{"formula": "orthorhombic GeS", "sg": "Pnma", "xc": "r2SCAN+D3", "remark": "D3 may have made this false", "ion-clamped dielectric constant": 9.96, "experimental value": "electronic permittivity 14.8 (along c)"}
{"formula": "rhombohedral B4C", "sg": "R-3m", "xc": "PBE+D3", "ion-clamped dielectric constant": 8.28}